tetragonal VMn7N2 [P4/mmm] was studied in MACE-MPA-0 (machine-learned potential), where its Hill-averaged shear modulus GH equals 85.65 GPa, its polycrystalline Young's modulus (Hill) equals 216.0 GPa, its elastic constant C11 equals 252.8 GPa, its elastic constant C12 equals 104.6 GPa, its elastic constant C13 equals 85.56 GPa and its elastic constant C33 equals 297.9 GPa.
In2GaAl9N12 [P31m] was studied in PET-MAD-S 1.6 (machine-learned potential), where its Hill-averaged shear modulus GH equals 106.3 GPa, its polycrystalline Young's modulus (Hill) equals 267.9 GPa, its highest phonon frequency at q = 0 for the cell used in the calculation equals 815.6 1/cm and its GaAl3N4–InAl3N4 mixing energy (P3m1 endmembers as reference) equals -3.542 meV atom⁻¹.
Hf5ZrNi3Pt3Ge6 [Pmm2] was studied in PET-OMat-S (machine-learned potential), where its Hill-averaged shear modulus GH equals 67.75 GPa, its polycrystalline Young's modulus (Hill) equals 175.0 GPa, its highest phonon frequency at q = 0 for the cell used in the calculation equals 248.4 1/cm and its Zr2NiPtGe2–Hf2NiPtGe2 mixing energy (P-4m2 endmembers as reference) equals -0.504 meV atom⁻¹.
monoclinic ordered Zn0.375Hg0.125Cd0.5Te [C2] was studied in Stillinger-Weber (force field), where its Hill-averaged shear modulus GH equals 19.51 GPa, its polycrystalline Young's modulus (Hill) equals 51.34 GPa, its highest phonon frequency at q = 0 for the cell used in the calculation equals 260.3 1/cm, its ZnCdTe2–HgCdTe2 mixing energy (I-42d endmembers as reference) equals 2.366 meV atom⁻¹, its isotropic Poisson ratio (VRH) equals 0.316 and its longitudinal sound velocity vl (polycrystalline) equals 3.446 km s⁻¹.
Within PBE+D3(BJ), trigonal ordered HfS0.5SeTe0.5 [P3m1] is found to have a Hill-averaged shear modulus GH of 24.37 GPa, a polycrystalline Young's modulus (Hill) of 58.78 GPa, an elastic constant C11 of 100.2 GPa, an elastic constant C12 of 16.92 GPa, an elastic constant C13 of 10.13 GPa and an elastic constant C33 of 46.57 GPa.
Within MACE-MPA-0 (machine-learned potential), triclinic ordered YTa0.5Nb0.5O4 [P1] is found to have a Hill-averaged shear modulus GH of 70.84 GPa, a polycrystalline Young's modulus (Hill) of 182.8 GPa, a highest phonon frequency at q = 0 for the cell used in the calculation of 742.9 1/cm, an YNbO4–YTaO4 mixing energy (P21 endmembers as reference) of -0.132 meV atom⁻¹, an isotropic Poisson ratio (VRH) of 0.290 and a longitudinal sound velocity vl (polycrystalline) of 6.085 km s⁻¹.
cubic Co5ZnO8 [F-43m] was studied in MACE-MPA-0 (machine-learned potential), where its Hill-averaged shear modulus GH equals 59.52 GPa, its polycrystalline Young's modulus (Hill) equals 158.1 GPa, its elastic constant C11 equals 211.5 GPa, its elastic constant C12 equals 124.6 GPa, its elastic constant C44 equals 73.50 GPa and its highest phonon frequency at q = 0 for the cell used in the calculation equals 632.7 1/cm.
Within MACE-MPA-0 (machine-learned potential), tetragonal ordered Cs0.5Rb2.5OBr [I4/mmm] is found to have a Hill-averaged shear modulus GH of 10.95 GPa, a polycrystalline Young's modulus (Hill) of 27.58 GPa, a highest phonon frequency at q = 0 for the cell used in the calculation of 261.4 1/cm, an isotropic Poisson ratio (VRH) of 0.259, a longitudinal sound velocity vl (polycrystalline) of 3.083 km s⁻¹ and a shear sound speed (polycrystalline) of 1.758 km s⁻¹.
monoclinic Mg2Cd2CaZnO6 [Cm] was studied in DFT (PBEsol), where its Hill-averaged shear modulus GH equals 27.42 GPa, its polycrystalline Young's modulus (Hill) equals 75.83 GPa, its highest phonon frequency at q = 0 for the cell used in the calculation equals 576.3 1/cm, its isotropic Poisson ratio (VRH) equals 0.383, its longitudinal sound velocity vl (polycrystalline) equals 5.544 km s⁻¹ and its shear sound speed (polycrystalline) equals 2.417 km s⁻¹.
Within SevenNet-l3i5 (machine-learned potential), hexagonal Zr3Cu3PdSi2 [P-62m] is found to have a Hill-averaged shear modulus GH of 49.15 GPa, a polycrystalline Young's modulus (Hill) of 130.3 GPa, an elastic constant C11 of 168.8 GPa, an elastic constant C12 of 79.92 GPa, an elastic constant C13 of 115.2 GPa and an elastic constant C33 of 181.4 GPa.
Within SevenNet-0+D3(BJ) (machine-learned potential), orthorhombic CuInS2 [Ama2] is found to have a Hill-averaged shear modulus GH of 15.50 GPa, a polycrystalline Young's modulus (Hill) of 43.12 GPa, a highest phonon frequency at q = 0 for the cell used in the calculation of 321.6 1/cm, an isotropic Poisson ratio (VRH) of 0.391, a longitudinal sound velocity vl (polycrystalline) of 4.228 km s⁻¹ and a shear sound speed (polycrystalline) of 1.790 km s⁻¹.
Within SevenNet-0 (machine-learned potential), In2TeSe [P4/mmm] is found to have a Hill-averaged shear modulus GH of 12.09 GPa, a polycrystalline Young's modulus (Hill) of 33.17 GPa, an elastic constant C11 of 57.82 GPa, an elastic constant C12 of 42.06 GPa, an elastic constant C13 of 27.91 GPa and an elastic constant C33 of 75.91 GPa.
monoclinic ordered PdSbTe0.5Se0.5 [P2_1] was studied in PET-MAD-S 1.6 (machine-learned potential), where its Hill-averaged shear modulus GH equals 29.61 GPa, its polycrystalline Young's modulus (Hill) equals 78.56 GPa, its highest phonon frequency at q = 0 for the cell used in the calculation equals 185.1 1/cm, its PdSbSe–PdSbTe mixing energy (P213 endmembers as reference) equals 11.47 meV atom⁻¹, its isotropic Poisson ratio (VRH) equals 0.327 and its longitudinal sound velocity vl (polycrystalline) equals 3.797 km s⁻¹.
Within DFT (PBE), L12 Pd3Pt [Pm-3m] is found to have a Hill-averaged shear modulus GH of 48.14 GPa, a polycrystalline Young's modulus (Hill) of 133.1 GPa, a ΔH_mix from the Fm-3m end members Pt and Pd of -20.56 meV atom⁻¹, an isotropic Poisson ratio (VRH) of 0.383, a longitudinal sound velocity vl (polycrystalline) of 4.265 km s⁻¹ and a shear sound speed (polycrystalline) of 1.859 km s⁻¹.
Within SevenNet-0+D3(BJ) (machine-learned potential), SbI3Cl7F [P1] is found to have a Hill-averaged shear modulus GH of 3.70 GPa, a polycrystalline Young's modulus (Hill) of 9.71 GPa, a highest phonon frequency at q = 0 for the cell used in the calculation of 558.2 1/cm, a SbI3Cl8–SbI3F8 mixing energy (P-1 endmembers as reference) of -9.056 meV atom⁻¹ and an isotropic Poisson ratio (VRH) of 0.315.
tetragonal CoNiCu [I4mm] was studied in PET-OMat-S (machine-learned potential), where its Hill-averaged shear modulus GH equals 77.18 GPa, its polycrystalline Young's modulus (Hill) equals 201.8 GPa, its elastic constant C11 equals 307.1 GPa, its elastic constant C12 equals 78.79 GPa, its elastic constant C13 equals 143.2 GPa and its elastic constant C33 equals 229.0 GPa.
Experimentally, BaZrO3 (Pm-3m) has a shear modulus of 97.2 GPa (polycrystal, 96% dense, 298 K), a Young's modulus of 240.5 GPa (polycrystal, 96% dense, 298 K) and a Poisson's ratio of 0.237 (polycrystal, 96% dense, 298 K). Within DFT (PBE), cubic BaZrO3 is found to have a Hill-averaged shear modulus GH of 92.72 GPa, a polycrystalline Young's modulus (Hill) of 230.6 GPa, an elastic constant C11 of 290.2 GPa, an elastic constant C12 of 79.45 GPa, an elastic constant C44 of 85.13 GPa and an isotropic Poisson ratio (VRH) of 0.243.
cubic Mn3ReNi8In4 [Pm-3m] was studied in SevenNet-l3i5 (machine-learned potential), where its Hill-averaged shear modulus GH equals 24.41 GPa, its polycrystalline Young's modulus (Hill) equals 69.28 GPa, its highest phonon frequency at q = 0 for the cell used in the calculation equals 216.2 1/cm, its MnNi2In–ReNi2In mixing energy (Fm-3m endmembers as reference) equals 28.28 meV atom⁻¹ and its isotropic Poisson ratio (VRH) equals 0.419.
orthorhombic Hf3SnSi2Ge2O16 [Pmm2] was studied in MACE-MPA-0 (machine-learned potential), where its Hill-averaged shear modulus GH equals 112.3 GPa, its polycrystalline Young's modulus (Hill) equals 286.5 GPa, its highest phonon frequency at q = 0 for the cell used in the calculation equals 808.8 1/cm and its Sn2SiGeO8–Hf2SiGeO8 mixing energy (Immm endmembers as reference) equals 1.193 meV atom⁻¹.
monoclinic HgMgZn4S4Se2 [Cm] was studied in PET-OMAD-S (machine-learned potential), where its Hill-averaged shear modulus GH equals 23.34 GPa, its polycrystalline Young's modulus (Hill) equals 62.45 GPa, its highest phonon frequency at q = 0 for the cell used in the calculation equals 354.3 1/cm, its HgZn5S4Se2–HgMg5S4Se2 mixing energy (Cm endmembers as reference) equals 5.846 meV atom⁻¹, its isotropic Poisson ratio (VRH) equals 0.338 and its longitudinal sound velocity vl (polycrystalline) equals 4.396 km s⁻¹.
Co4Ni3PtB4 [Amm2] was studied in PET-OMat-S (machine-learned potential), where its Hill-averaged shear modulus GH equals 89.23 GPa, its polycrystalline Young's modulus (Hill) equals 239.2 GPa, its highest phonon frequency at q = 0 for the cell used in the calculation equals 558.0 1/cm and its CoNiB–CoPtB mixing energy (Fmmm endmembers as reference) equals -10.14 meV atom⁻¹.
Within PET-OMat-S (machine-learned potential), IrCuAl2 [P63mc] is found to have a Hill-averaged shear modulus GH of 47.14 GPa, a polycrystalline Young's modulus (Hill) of 127.5 GPa, an elastic constant C11 of 234.1 GPa, an elastic constant C12 of 104.1 GPa, an elastic constant C13 of 106.2 GPa and an elastic constant C33 of 193.7 GPa.
Within PET-OMat-S (machine-learned potential), orthorhombic Ta4VC5 [Immm] is found to have a Hill-averaged shear modulus GH of 175.7 GPa, a polycrystalline Young's modulus (Hill) of 442.4 GPa, an isotropic Poisson ratio (VRH) of 0.259, a longitudinal sound velocity vl (polycrystalline) of 6.505 km s⁻¹, a shear sound speed (polycrystalline) of 3.712 km s⁻¹ and a Debye temperature from elastic wave velocities of 554.4 K.
Within MACE-MPA-0 (machine-learned potential), tetragonal Mn2Al2PbGe [P4mm] is found to have a Hill-averaged shear modulus GH of 42.57 GPa, a polycrystalline Young's modulus (Hill) of 107.1 GPa, an elastic constant C11 of 132.4 GPa, an elastic constant C12 of 20.78 GPa, an elastic constant C13 of 51.54 GPa and an elastic constant C33 of 167.1 GPa.